FeC2N4H2 (Pnnm): calculated and measured properties

Volume: experiment: 10.84 Å³/atom (293 K, diffraction) | calculated: r²SCAN+rVV10 10.37 Å³/atom; DFT (r2SCAN) 10.67 Å³/atom